| Formula | Symmetry | Case | Method | Remark | Result | measured |
|---|---|---|---|---|---|---|
| ReVSb4 | Cm, No. 8 | - | r²SCAN | - | min. optical phonon freq. at Γ (imag. as negative) 93.04 1/cm | - |
| La2Ca3 | R-3m, No. 166 | at a pressure of 2 GPa | GGA-PBEsol | - | min. optical phonon freq. at Γ (imag. as negative) 32.90 1/cm | - |
| Nb3Ti4 | R-3m, No. 166 | - | GGA-PBEsol | - | average volume per atom 16.9 Å3/atom | - |
| RuLuLiH6 | F-43m, No. 216 | - | vdW-DF2 | - | enthalpy of formation -0.59 eV per atom | - |
| Zn2SeTe | P3m1 | at 0.5 GPa | PET-MAD-S 1.6 (machine-learned potential) | - | average volume per atom 25.4 Å3/atom | - |
| scheelite-type lutetium orthoarsenate | - | - | HSE06 | doubtful: it includes the strain energy of another functional's geometry | enthalpy of formation -2.45 eV per atom | - |
| Sn2CdHgSb4 | I-4, No. 82 | - | r²SCAN | - | theoretical density 6.161 g cm⁻³; average nearest-neighbour interatomic distance 2.825 Å; lattice constant a 6.562 Å; c lattice constant 12.99 Å; mean bond length between the Hg site and its 4 nearest neighbours 2.819 Å | - |
| Nb3ZrC3 | R3m, No. 160 | - | MS0 | - | average volume per atom 12.9 Å3/atom | - |
| SrInO3 | Pm-3m | - | r²SCAN | - | average volume per atom 14.2 Å3/atom | - |
| Ag4Au3PdSc4 | Imm2, No. 44 | - | GGA-PBEsol | - | average volume per atom 17.7 Å3/atom | - |
| PbInSb | P63mc, No. 186 | - | PET-MAD-S 1.6 (machine-learned potential) | - | min. optical phonon freq. at Γ (imag. as negative) 31.41 1/cm | - |
| Ga4Se3S2 | C2/m, No. 12 | - | LDA | - | average volume per atom 19.4 Å3/atom | - |
| Al2ScN3 | I-4m2, No. 119 | under uniaxial strain of +1% in the [001] direction | HSE06 | - | calculated direct band gap 3.603 eV | - |
| gallium monosulfide | Pnnm, No. 58 | under uniaxial strain of +2% in the [100] direction | RS-DDH | - | calculated VBM–CBM gap 2.68 eV | unstrained GaS (β): band gap = 2.5 eV (indirect) |
| MgAg2SnS4 | I-42m | - | HSE06 | doubtful: it includes the strain energy of another functional's geometry | enthalpy of formation -0.65 eV per atom | - |
| In5AlNi2Co4 | I4/mmm, No. 139 | - | BEEF-vdW | - | average volume per atom 15.0 Å3/atom | - |
| SnGe5 | Imm2, No. 44 | biaxially strained by +4.5% in the (010) plane | LDA+SOC | - | D(E) averaged from about 0.2 eV below to about 0.2 eV above EF 0.084 states/eV per atom | - |
| Cu4Ti3 | I4/mmm, No. 139 | biaxially strained by -1% in the (001) plane | HSE06 | - | D(E) averaged from about 0.2 eV below to about 0.2 eV above EF 0.304 states/eV per atom; spin polarization ratio near the Fermi energy -3.42 %; largest atomic spin magnetic moment 0.573 μB; energy relative to the unstrained structure 1.807 meV/atom; average of the two in-plane principal stresses (tension taken as positive) -2.196 GPa | unstrained Cu4Ti3 (I4/mmm): ordered moment = 0.17 μB (single crystal, for Ti, 5 K, single-crystal neutron diffraction) |
| Fe2CrCSn | P4/mmm, No. 123 | under uniaxial strain of +3% in the [001] direction | mBEEF | - | total magnetic moment per atom 1.38 μB per atom | - |
| Zr3SiC | Pm-3m, No. 221 | - | GGA-PBEsol | - | theoretical density 5.990 g cm⁻³; average nearest-neighbour interatomic distance 2.399 Å; lattice constant a 4.431 Å; mean bond length between the Zr site and its 2 nearest neighbours 2.215 Å | - |
| AlRu3W2 | P4/mmm, No. 123 | - | MS2 | - | average volume per atom 14.0 Å3/atom | - |
| AcLiPH | P4/nmm, No. 129 | - | SevenNet-0 (machine-learned potential) | - | incompressibility 60 GPa | - |
| Al5NAs4 | Imm2, No. 44 | - | r²SCAN | - | maximum phonon frequency at Γ (simulation cell) 658.6 1/cm | - |
| Si9C | R3m, No. 160 | - | LDA | - | enthalpy of formation 0.20 eV per atom | - |